WC predicts that tetragonal TiAlN2 [#115] has a cell volume per atom of 11.3 Å^3/atom.
PBEsol predicts that cubic double perovskite Sr2NiWO6 (-2.4% biaxial strain in the (111) plane) has a cell volume per atom of 11.7 Å^3/atom. Measurements on unstrained Sr2NiWO6 (I4/m) find a volume of 12.22 Å³/atom (diffraction).
CHGNet 0.3.0 (machine-learned potential) gives orthorhombic CaCuOS [#47] (at 3 GPa) a cell volume per atom of 15.6 Å^3/atom.
AM05 predicts that HfZrTi2O8 [P-4m2] has a cell volume per atom of 12.7 Å^3/atom.
GFN1-xTB (tight binding) predicts that tetragonal SiSn [#119] (at 1.5 GPa) has a cell volume per atom of 18.6 Å^3/atom.
EAM (force field) predicts that Fe2CoPdNi4 [C2/m] has a cell volume per atom of 11.7 Å^3/atom.
PBEsol predicts that hexagonal CdZnSe2 [#186] has a cell volume per atom of 25.2 Å^3/atom.
r²SCAN predicts that cubic LiZrIr2 [#225] (at 2 GPa) has a cell volume per atom of 15.1 Å^3/atom.
PET-MAD-S 1.6 (machine-learned potential) gives Ga5Sb2As3 [I-4m2] a cell volume per atom of 25.2 Å^3/atom.
GFN1-xTB (tight binding) gives trigonal SnSi3 [#156] (-0.8% uniaxial strain along [11-20]) a cell volume per atom of 24.0 Å^3/atom.
PBE predicts that rhombohedral Ge9C [#160] has a cell volume per atom of 21.8 Å^3/atom.
PBEsol predicts that W2Mo2Ge3Si5 [Pm] (+3% uniaxial strain along [010]) has a cell volume per atom of 14.2 Å^3/atom.
r²SCAN+rVV10 predicts that hexagonal CdIn2HfO6 [#187] has a cell volume per atom of 13.6 Å^3/atom.
rev-vdW-DF2 gives rhombohedral GeSb2S2Te2 [#160] (+1% biaxial strain in the (0001) plane) a cell volume per atom of 27.2 Å^3/atom.
PET-OMat-S (machine-learned potential) predicts that rhombohedral SnSi6Ge7 [#146] (-1.6% biaxial strain in the (0001) plane) has a cell volume per atom of 22.3 Å^3/atom.
PBE+D3(BJ) gives CuHgCl4 [P-4m2] a cell volume per atom of 25.6 Å^3/atom.
SevenNet-0 (machine-learned potential) predicts that cubic SrMgHfTiO6 [#216] (at 8 GPa) has a cell volume per atom of 12.3 Å^3/atom.
Buckingham (force field) gives columbite TiO2 (+1.5% biaxial strain in the (010) plane) a cell volume per atom of 10.2 Å^3/atom. Experimentally, unstrained TiO2 (P42/mnm) has a volume of 10.39 Å³/atom (300 K, diffraction).
PET-MAD-S 1.6 (machine-learned potential) gives monoclinic Nb3AsP2 [#8] (+2% biaxial strain in the (010) plane) a cell volume per atom of 16.9 Å^3/atom.
PBEsol predicts that orthorhombic CoAg3 [#25] has a cell volume per atom of 15.3 Å^3/atom.
PBEsol gives monoclinic Ge4C [#12] a cell volume per atom of 18.0 Å^3/atom.
PBEsol gives monoclinic SnWO5 [#9] a cell volume per atom of 12.0 Å^3/atom.
PET-OMat-S (machine-learned potential) predicts that cubic CoIrAl2 [#225] has a cell volume per atom of 12.8 Å^3/atom.
SevenNet-l3i5 (machine-learned potential) predicts that rhombohedral MgZnSnGeO6 [#146] has a cell volume per atom of 11.0 Å^3/atom.